| Compound | Symmetry | System | Method | Remark | Result | experiment |
|---|---|---|---|---|---|---|
| Zr2MoRu3Si3 | Amm2 | +2% uniaxial deformation along [100], cell otherwise fixed | DFT (PBE) | - | theoretical bandgap 0.0 eV | - |
| NiCuIn | P3m1 | - | SevenNet-0 (machine-learned potential) | without LO-TO splitting | highest optical phonon frequency at Γ 190 cm-1 | - |
| BaZrO2Cl2 | P4mm | at a pressure of 16 GPa | DFT (LDA) | - | theoretical bandgap 2.1 eV | - |
| NaLaZr2O6 | Amm2 | - | r²SCAN+D3(BJ)-ATM | without LO-TO splitting | highest optical phonon frequency at Γ 774 cm-1 | - |
| YScGaN3 | I4mm | - | DFT (PBEsol) | - | atomic volume 12 Å^3/atom | - |
| Ba2PbNbO6 | P4/mmm | - | DFT (r2SCAN) | - | DOS within ~0.2 eV of E_F 0.053 states/eV per atom | - |
| B3 beryllium sulfide | - | uniaxial strain ∥ [001]: -0.75% | DFT (PBEsol) | - | atomic volume 14 Å^3/atom | - |
| YGaAl2N4 | Pm | keeping the InGaAl2N4 lattice | DFT (r2SCAN) | - | lowest zone-center optical phonon frequency (negative if imaginary) 121.5 cm-1; mean clamped-ion dielectric constant 5.269; zero-frequency electronic refractive index (directional average) 2.296 | - |
| NbMo2 | P-3m1 | +3.6% biaxial strain in the (0001) plane, other dimensions held | PET-OMAD-S (machine-learned potential) | - | elastic strain energy 57.92 meV atom⁻¹; half-trace of the in-plane stress tensor (compression negative) 15.01 GPa | - |
| ZnSiPBi | R3m | at a pressure of 1.5 GPa | DFT (PBE) | - | cell parameter a 4.014 Å; lattice parameter c 21.00 Å; ρ 5.668 g/cm3; average nearest-neighbour interatomic distance 2.435 Å; min. P–1NN distance 2.328 Å; longest center-to-vertex distance in the P coordination polyhedron 2.412 Å | - |
| carbon dioxide | P6_222 | - | DFT (r2SCAN) | without LO-TO splitting | highest optical phonon frequency at Γ 1261 cm-1 | CO2 (alpha-CO2 (cubic), Pa-3): highest zone-centre phonon = 2344 cm⁻¹ (film, 65 K, infrared transmission spectroscopy) |
| titanium dioxide | P3_121 | uniaxial strain ∥ [0001]: +0.75% | GFN1-xTB (tight binding) | - | atomic volume 17 Å^3/atom | unstrained TiO2 (P42/mnm): volume = 10.41 Å³/atom (diffraction) |
| GeTeO4 | Cmmm | - | DFT (PBEsol) | - | enthalpy of formation -1.2 eV/atom | - |
| h-BN | P63/mmc | - | GFN1-xTB (tight binding) | - | bulk modulus B 127 GPa | bulk modulus = 36.7 GPa (h-BN) |
| ordered MgScAl0.5Ga0.5O4 | Pm | uniaxial strain ∥ [100]: -0.8% | PET-OMat-S (machine-learned potential) | - | atomic volume 11 Å^3/atom | - |
| HfTiV2Se8 | Cmm2 | - | DFT (PBE) | - | magnetization M 0.2 μB per atom | - |
| B5P4Sb | Imm2 | - | DFT (r2SCAN) | - | theoretical bandgap 0.6 eV | - |
| L11 PtCu | R-3m | - | PET-MAD-S 1.6 (machine-learned potential) | - | atomic volume 14 Å^3/atom | - |
| beta-tin selenide | - | - | HSE06@PBE | doubtful: the step to a band edge, which was taken from another method's bands, may not hold here | theoretical bandgap 0.5 eV | SnSe (phase not stated): band gap = 0.9 eV (indirect, bulk) |
| NaCuClI | R3m | at a pressure of 2 GPa | r²SCANh | - | theoretical bandgap 2.9 eV | - |
| InSc3O6 | Pm | at 2 GPa | DFT (PBE) | - | CBM effective mass 0.53 mₑ | - |
| wurtzite indium antimonide | P6_3mc | - | PET-MAD-S 1.6 (machine-learned potential) | - | atomic volume 35 Å^3/atom | InSb (F-43m): volume = 33.85 Å³/atom (diffraction) |
| ordered GaP0.5Sb0.5 | R3m | under biaxial strain of +1% in the (0001) plane | RPBE | - | DOS within ~0.2 eV of E_F 0.042 states/eV per atom | - |
| silica | R32 | - | r²SCAN+D3(BJ) | - | theoretical bandgap 6.3 eV | SiO2 (amorphous): band gap = 9.3 eV (photoconductivity) |
| hcp rhodium | P6_3/mmc | - | GFN1-xTB (tight binding) | - | lowest zone-center optical phonon frequency (negative if imaginary) 91.59 cm-1 | - |
| ordered CuGeSe1.5Te0.5 | Pm | - | rev-vdW-DF2 | - | mean first-shell distance at the Cu site 2.868 Å | - |
| Cr3NiSb4 | P-3m1 | - | DFT (r2SCAN) | - | enthalpy of formation -0.1 eV/atom | - |
| zirconium tetrachloride | P2/c | at a pressure of 8 GPa | r²SCAN+D3(BJ) | - | cell parameter a 5.787 Å; lattice parameter b 6.684 Å; lattice parameter c 5.849 Å; ρ 3.616 g/cm3; average nearest-neighbour interatomic distance 2.359 Å; min. Zr–1NN distance 2.296 Å | ZrCl4 (P2/c): a = 6.361, b = 7.407, c = 6.256 Å (X-ray diffraction, on the paper's own axes); ZrCl4 (monoclinic, P2/c) at ambient pressure: density = 2.8 g/cm³ |
| MgMn4O5 | P3m1 | - | PBE+U | - | cell parameter a 3.433 Å; lattice parameter c 26.91 Å | - |
| Fe3Sb4O6F6 | I-43m | - | PBE+U | - | largest atomic spin magnetic moment 3.780 μB | - |
| ordered Sn0.5Ge2.5N4 | F-43m | - | PET-OMat-S (machine-learned potential) | - | enthalpy of formation 0.1 eV/atom | - |
| B2AsP | R3m | - | hybrid DFT (HSE06) | - | theoretical bandgap 1.8 eV | - |